## InGa4P2Sb3 (Cm, #8), substitutional lead impurity at the gallium site (next to 1 P and 3 Sb), 1-in-12 replacement
PBEsol results
DOS within ~0.4 eV of EF: 0.155 states/eV per atom

## Co3IrAl4 (Pmmm, #47)
PET-OMat-S (machine-learned potential) results
cell volume per atom: 12 Å³/atom

## Pt5PdTe12 (C2/m, #12)
HSE06+D3(BJ) results
DOS within ~0.4 eV of EF: 0.296 states/eV per atom

## HfTiSSe3 (Pm, #6), freestanding sheet, thickness of 3 layers
HSE06+D3(BJ) results
remark: doubtful: this k-mesh is coarse for a metal
CBM depth below vacuum: 5.3 eV

## B11 TiAg, substitutional potassium impurity at the titanium site, 1-in-16 replacement
PET-OMat-S (machine-learned potential) results
substitution energy E_sub: 4.4 eV

## YInGeS4 (P2_1, #4), substitutional zirconium impurity at the yttrium site, 1-in-4 replacement
HSE06 results
substitution energy E_sub: 2.1 eV

## RhCo (I4_1/amd, #141), (110) face, film thickness 9.0 Å
r²SCAN results
DOS within ~0.2 eV of EF: 0.901 states/eV per atom
spin polarization ratio near the Fermi energy: -49.19 %
maximum spin magnetic moment on a single atom: 2.232 Bohr magnetons

## TaNb2Mo3 (Cmm2, #35), (100) face, film thickness 9.6 Å
HISS results
DOS within ~0.2 eV of EF: 0.781 states/eV per atom

## cubic barium difluoride (Fm-3m, #225)
r²SCAN+D3(BJ) results
cell volume per atom: 20 Å³/atom
experiment: volume = 19.86 Å³/atom (diffraction)

## ordered Rb2S0.5Se0.5 (P4/mmm, #123), neutral missing sulfur atom, 48 atoms per supercell
HSE06 results
average nearest-neighbor outward relaxation at the defect site: 0.184 Å
maximum host-atom displacement: 0.184 Å

## In2Te3 (R-3c), (10-11) surface, 12.2 Å film
PET-MAD-S 1.6 (machine-learned potential) results
surface energy σ: 0.0 J m-2

## MoPt4Ni3 (C2/m, #12)
r²SCAN results
remark: doubtful
spin polarization ratio near the Fermi energy: -31.18 %